SnSiO4 (Pc) (+3% uniaxial strain along [010], other dimensions held) was studied in DFT (r2SCAN), where its calculated band-gap energy equals 3.7 eV.
orthorhombic Ba$_{2}$BiTaO$_{6}$ (Pmm2, No. 25) was studied in PET-MAD-S 1.6 (machine-learned potential) (remark: doubtful: it relaxed to a cell whose proportions differ from the given one's by over 8%), where its atomic volume equals 18 Å³ per atom.
When NaTaO3 (orthorhombic, Pnma) is measured, the band gap is 4.1 eV (direct). cubic NaTaO3 (Pm-3m) was studied in HSE06@PBE, where its calculated band-gap energy equals 4.0 eV.
Within DFT (PBEsol), tetragonal ordered Zr$_{0.5}$Ti$_{0.5}$Se$_{2}$ (P$\bar{4}$m2, No. 115) is found to have a density ρ of 5.739 g/cm³, a nearest-neighbor distance averaged over all atoms of 2.613 Å, a cell parameter a of 4.499 Å, a c-axis lattice parameter of 6.505 Å and a ⟨d$_{NN}$⟩ (Se site, 2-fold coordination) of 2.613 Å.
Within PET-OMat-S (machine-learned potential), MgGeP2 (Pna21) is found to have an atomic volume of 23 Å³ per atom.
tetragonal ordered Hf$_{0.75}$Zr$_{0.25}$O$_{2}$ (P$\bar{4}$2m, No. 111) (+1% (001) biaxial strain) was studied in LAK, where its calculated band-gap energy equals 4.9 eV.
monoclinic TiTaNi$_{2}$Si$_{4}$ (P2/m, No. 10) was studied in DFT (PBEsol), where its density of states N(E) averaged over approximately E$_{F}$ ± 0.2 eV equals 0.527 states/eV per atom.
Within DFT (PBE), KLaHf2Se6 (P4/mmm) is found to have an atomic volume of 28 Å³ per atom.
TiSi3O8 (C2/m) (+1.5% biaxial strain in the (010) plane) was studied in DFT (PBE), where its hole effective mass (harmonic mean over directions) equals 1.653 m_e, its total energy per atom referenced to zero strain equals 4.614 meV atom⁻¹ and its mean biaxial stress (tension positive) equals 5.602 GPa.
hexagonal ordered In$_{0.5}$Ga$_{0.5}$Se (P6$_{3}$mc, No. 186) was studied in GW (G0W0 from PBE), where its calculated band-gap energy equals 1.1 eV.
Ga4PAsSb2 (Cm) (-1% biaxial strain in the (001) plane) was studied in SCAN (remark: doubtful: so small a gap may close between the k-points), where its calculated band-gap energy equals 0.0 eV.
LiCrRu2 (Fm-3m) (+1% biaxial strain in the (001) plane) was studied in PET-MAD-S 1.6 (machine-learned potential) (remark: without LO-TO splitting), where its ω$_{max}$(Γ) equals 504 cm-1.
In experiments on NiP2 (C2/c), the optical gap is 0.73 eV (300 K, direct). Within DFT (PBEsol), monoclinic NiP$_{2}$ (remark: doubtful) is found to have a calculated lowest direct bandgap of 0.241 eV.
cubic MnCoIn$_{2}$ (Fm$\bar{3}$m, No. 225) (at 3 GPa) was studied in DFT (LDA), where its net spin moment equals 1.0 Bohr magnetons per atom.
Within PBEsol+D3, hexagonal AlN (P6$_{3}$/mmc, No. 194) (+0.75% uniaxial strain parallel to [11$\bar{2}$0]) is found to have a lowest zone-centre optic mode frequency (negative when imaginary) of 194.6 cm-1.
Experiment gives unstrained Li8GeO6 (P63cm) a = 5.501, c = 10.722 Å (diffraction). hexagonal Li$_{8}$GeO$_{6}$ (P6$_{3}$cm, No. 185) (+3% uniaxial strain parallel to [1$\bar{1}$00]) was studied in DFT (LDA), where its cell parameter a equals 5.498 Å, its c-axis lattice parameter equals 10.43 Å, its density ρ equals 2.778 g/cm³, its nearest-neighbor distance averaged over all atoms equals 1.851 Å, its shortest O–X distance (X in the first shell) equals 1.746 Å and its maximum first-shell bond length around oxygen equals 2.234 Å.